Task: estimate the HSE12s result for Li2MgI4 [Cmmm].
Answer: computed widest gap near the Fermi level 4.314 eV and computed gap between filled and empty levels 4.314 eV

Q: What does DFT (PBEsol) give for a neutral Zn vacancy in Ti6ZnSn [Pm-3] (32-atom cell, from the pure elements)?
A: The formation energy is 3.39 eV.

Q: What does r2SCAN meta-GGA give for an orthorhombic NiSn2(010) slab [Pnma] (6.0 Å slab)?
A: The work function is 4.27 eV.

Q: What does r2SCAN meta-GGA give for Fe substituting for Pt (site 2 of 2) in Co4Pt3Pd [P4/mmm] (16.7% Fe)?
A: The lattice constant a is 2.667 Å, the lattice constant c is 14.76 Å, the mean distance from the doped site to its 12 nearest neighbours is 2.616 Å and the change in volume per atom is -1.409 %.

Q: What does r2SCAN meta-GGA give for a tetragonal WPt3Cu2(110) slab [P4/mmm] (7.8 Å slab)?
A: The surface energy is 2.32 J/m².

Task: estimate the DFT (PBEsol) result for a tetragonal TiPd8(001) slab [I4/mmm] (5.8 Å slab).
Answer: computed band gap 0.00 eV

Task: estimate the r2SCAN meta-GGA result for the neutral Zn vacancy (next to 4 Te) in trigonal CdZn3S2Te2 [P3m1] (32-atom supercell, referenced to the pure elements) (remark: doubtful).
Answer: formation energy 2.21 eV

Q: What does r2SCAN meta-GGA give for a Ta dopant on a Nb site in tetragonal Zr3NbCu2 [P4/mmm] (1-in-4 replacement)?
A: The substitution energy is 0.02 eV.

Q: What does r2SCAN+rVV10 give for a tetragonal RbKMgH4(100) slab [I4mm] (10.1 Å slab)?
A: The surface energy is 0.44 J/m².

Task: estimate the HSE06 hybrid DFT result for the neutral Ge vacancy (site 2 of 3) in triclinic Ge3Sb2Se3Te3 [P1] (33-site supercell).
Answer: density of states within about 0.4 eV of the Fermi level 0.171 states/eV per atom

Task: estimate the DFT (PBEsol) result for monoclinic Pb5SnSeS5 [Pm].
Answer: volume 25.7 Å³ per atom

Q: What does r2SCAN+D3(BJ) give for neutral Rb on the K site in tetragonal Rb2KNbO4 [I-42m] (32-atom supercell, referenced to the pure elements)?
A: The formation energy is 0.05 eV.

Q: What does r2SCAN meta-GGA give for a Sn dopant on an As site in rhombohedral ScAsO3 [R3m] (1-in-7 replacement)?
A: The net spin moment of the cell is 1 μB.

Q: What does r2SCAN meta-GGA give for a cubic SrSnF6(001) slab [Fm-3m] (4.4 Å slab)?
A: The electron affinity is 2.64 eV.

Task: estimate the r2SCAN meta-GGA result for the (11-20) surface of AgTlO2 [R-3m] (5.1 Å film).
Answer: computed band gap 0.59 eV

Q: What does r2SCAN meta-GGA give for a neutral Te vacancy (site 5 of 7) in CdZn6Te7 [R3m] (42-atom cell, from the pure elements)?
A: The formation energy is 3.34 eV.

Q: What does HISS give for a (100) film of HgTlCl (about 9 Å thick (on the ordered crystal's own axes))?
A: The ionization energy is 5.24 eV.

Q: What does MVS give for a tetragonal ZrIn2(001) slab [I4_1/amd] (13.6 Å slab)?
A: The density of states within about 0.2 eV of the Fermi level is 0.359 states/eV per atom.

Task: estimate the MACE-MPA-0 (machine-learned potential) result for tetragonal LaRhNiGa2 [P4/nmm].
Answer: formation energy -0.72 eV per atom

Task: estimate the DFT (PBEsol) result for the neutral Pd vacancy (11-fold site) in tetragonal NbPd5Zn [P4/mmm] (28-site supercell).
Answer: density of states within about 0.4 eV of the Fermi level 0.271 states/eV per atom

Measurements on CsPbI3 (Pnma) find a volume of 44.39 Å³/atom (293 K, diffraction).
Q: What does BEEF-vdW give for CsPbI3 [Cmcm]?
A: The volume is 50.4 Å³ per atom.

Q: What does HSE06 hybrid DFT give for the (101) surface of YGa6 [P4/nbm] (9.2 Å film)?
A: The computed band gap is 0.00 eV.

Q: What does PET-MAD-S 1.6 (machine-learned potential) give for the neutral Pd vacancy in hexagonal YPtPdIn [P6_3mc] (32-atom supercell, referenced to the pure elements)?
A: The formation energy is 1.41 eV.

Q: What does TPSS give for orthorhombic HRhS2 [Pmn2_1]?
A: The hole mass (harmonic mean over directions) is 0.918 m_e.

Q: What does DFT-LDA give for a S dopant on a Se site in CdI2-type HfSe2 (1-in-18 replacement) (remark: doubtful: it includes the strain energy of another functional's geometry)?
A: The substitution energy is -0.56 eV.

Experimentally, CoB (Pnma) has a volume of 7.86 Å³/atom (diffraction).
Task: estimate the r2SCAN meta-GGA result for orthorhombic CoB [Cmcm].
Answer: volume 7.6 Å³ per atom

Q: What does LAK give for monoclinic Cs2BaThS4 [P2/m]?
A: The formation energy is -2.13 eV per atom.

Task: estimate the r2SCAN+D3(BJ)-ATM result for an orthorhombic KO(110) slab [Cmce] (7.2 Å slab).
Answer: electron affinity 0.59 eV

When La2Sb (I4/mmm) is measured, the volume is 32.32 Å³/atom (diffraction).
Task: estimate the DFT (PBEsol) result for orthorhombic La2Sb [Pnma] (remark: doubtful: it relaxed to a cell whose proportions differ from the given one's by over 8%).
Answer: volume 30.3 Å³ per atom

Task: estimate the WC result for a monoclinic AuAgSn2(010) slab [P2_1/m] (4.3 Å slab).
Answer: computed band gap 0.00 eV

Q: What does r2SCAN+rVV10 give for neutral Mg on the In site in hexagonal Mg2Ni3In [P6_3/mmc] (36-site supercell)?
A: The density of states within about 0.4 eV of the Fermi level is 0.661 states/eV per atom.

Q: What does DFT (PBEsol) give for a Bi dopant on a Te site (site 2 of 2) in monoclinic Ge7S2Se3Te2 [Cm] (1-in-6 replacement) (remark: doubtful: it relaxed to a cell whose proportions differ from the given one's by over 8%)?
A: The substitution energy is 1.02 eV.